First-principles data

Hf₂Zr₂C₃N in R3̄m, (101̄0) in-plane biaxial strain of +1.6%, no out-of-plane cell relaxation by PBE => density of states within about 0.2 eV of the Fermi energy 0.175 states/eV per atom, E_strained − E_unstrained 11.26 meV/atom, half-trace of the in-plane stress tensor (compression negative) 8.761 GPa
C11b Cr2Al in I4/mmm, -1% uniaxial strain along [110] by PBE => cell volume per atom 12.5 A^3/atom
manganese germanium nitride in P3m1, under biaxial strain of -1% in the (0001) plane by SevenNet-0 (machine-learned potential) (remark: not the ground state) => E_strained − E_unstrained 0.955 meV/atom, half-trace of the in-plane stress tensor (compression negative) -1.262 GPa
Ti4Ta3VC8 in C2/m, +2.4% uniaxial strain along [001] by r2SCAN (remark: doubtful: the average over energy may be far from the value at the Fermi level itself, and can even change the other way) => density of states within about 0.4 eV of the Fermi energy 0.337 states/eV per atom
hafnium disulfide, 2D sheet, biaxially strained in plane by +3% by PBE => lowest zone-centre optic mode frequency (negative when imaginary) 131.5 cm-1
Ni₃Fe in R3̄m by PBEsol => heat of formation -0.01 eV atom⁻¹
HfSi₂O₆ in C222, sheared by +1.5% between the [001] and [100] axes by HSE06@PBE => computed bandgap 6.63 eV
Sn2HfTiO6 in Amm2, -2.4% uniaxial strain along [001] by PBEsol => m_h* (harmonic average over directions) 0.462 mₑ, E_strained − E_unstrained 3.247 meV/atom, tension-positive uniaxial stress -3.069 GPa
CoNiSi₄ in R3̄m, uniaxially strained by +1.5% along [0001], zero transverse strain by revTPSS => density of states within about 0.2 eV of the Fermi energy 0.180 states/eV per atom
CsCl-type YCu by LDA => density of states within about 0.2 eV of the Fermi energy 0.602 states/eV per atom, avg. Fermi velocity v_F 5.676 10⁵ m/s
NiHfO₃ in R3c by revPBE (remark: doubtful: it includes the strain energy of another functional's geometry) => heat of formation -2.33 eV atom⁻¹
ScIn2P2Sb in P-6m2, on the lattice of ScIn2P2As by LDA => density of states within about 0.2 eV of the Fermi energy 0.460 states/eV per atom
AgHg2GaS4 in Pmn21 by SCAN (remark: doubtful: it includes the strain energy of another functional's geometry) => heat of formation -0.38 eV atom⁻¹
molybdenum trioxide in Cmcm by PET-OMAD-S (machine-learned potential) (remark: doubtful: it includes the strain energy of another functional's geometry) => relative total energy (Pnma phase taken as zero) 7.77 meV/atom
rocksalt aluminum arsenide by PBEsol => a-axis length 5.256 Å, mass density 4.661 g/cm³, average nearest-neighbor distance ⟨d_NN⟩ 2.628 Å; vs experiment: AlAs (zincblende, F-43m): density = 3.76 g/cm³ (calculated from lattice parameter)
Cu₂TlInSe₄ in I4̄, uniaxial [001] strain of +1.2% by PBE => cell volume per atom 26.1 A^3/atom
HfNbGe₂ in R3̄m by PBE => (ρλ)_ab 14.19 10⁻¹⁶ Ω m², ρλ along the c-axis 17.65 10⁻¹⁶ Ω m²
In₂TeS in Fmmm by MACE-MPA-0 (machine-learned potential) => cell volume per atom 31.2 A^3/atom
TiPtCo₂Si₄ in Pm, under an applied pressure of 10 GPa by LDA => cell volume per atom 12.6 A^3/atom
SnSi2O6 in C2 by HSE06@PBE => computed smallest valence-to-conduction band gap at the same k-point 5.257 eV
hafnium titanate in C2/m, sheared by +4.5% between the [010] and [001] axes by PBE => E_strained − E_unstrained 3.745 meV/atom, shear stress τ 2.058 GPa
RhCo in P-6m2, +1% biaxial strain in the (11-20) plane by rVV10 => N(E_F) 1.109 states/eV per atom, avg. Fermi velocity v_F 3.580 10⁵ m/s, spin polarization near the Fermi level -30.25 %, largest local magnetic moment (spin contribution) 1.940 Bohr magnetons, E_strained − E_unstrained 3.066 meV/atom, half-trace of the in-plane stress tensor (compression negative) 3.991 GPa
In₂Al₃As₄Sb in Cm, in the Ga₂Al₃As₄Sb lattice by LDA => m_h* (harmonic average over directions) 0.172 mₑ
HgAlGaSe₄ in I4̄ by PBEsol => CBM effective mass 0.14 mₑ
technetium trioxide in Pm3̄m by LDA (remark: doubtful) => density of states within about 0.2 eV of the Fermi energy 0.241 states/eV per atom
glaserite-type K₃HoV₂O₈ by PBE+U => a-axis length 5.999 Å, unit-cell edge length c 7.679 Å; vs experiment: a = 5.849, c = 7.574 Å (293 K, diffraction)
Mn₃Sn in P6₃/mmc by PBEsol => cell volume per atom 13.2 A^3/atom
Sr₂AgO₄ in I4/mmm by LDA (VWN) => computed bandgap 0.00 eV
cubic Laves phase NbCr₂ by LDA => density of states within about 0.2 eV of the Fermi energy 1.118 states/eV per atom
Ge3Si3N8 in C2, +0.75% biaxial strain in the (010) plane by PBE => a-axis length 9.533 Å, length of lattice vector b 6.656 Å, unit-cell edge length c 6.695 Å, mass density 4.536 g/cm³, average nearest-neighbor distance ⟨d_NN⟩ 1.782 Å, minimum first-shell distance around N 1.748 Å
Pb₂TiVS₆ in Pmm2 by PET-OMat-S (machine-learned potential) (remark: doubtful: it relaxed to a cell whose proportions differ from the given one's by over 8%) => cell volume per atom 24.6 A^3/atom
Al₃InP₄ in P4̄3m, uniaxially strained by +1% along [001], zero transverse strain by PBE+D3(BJ) (remark: without LO-TO splitting) => maximum zone-center phonon frequency (no LO-TO splitting) 431 cm-1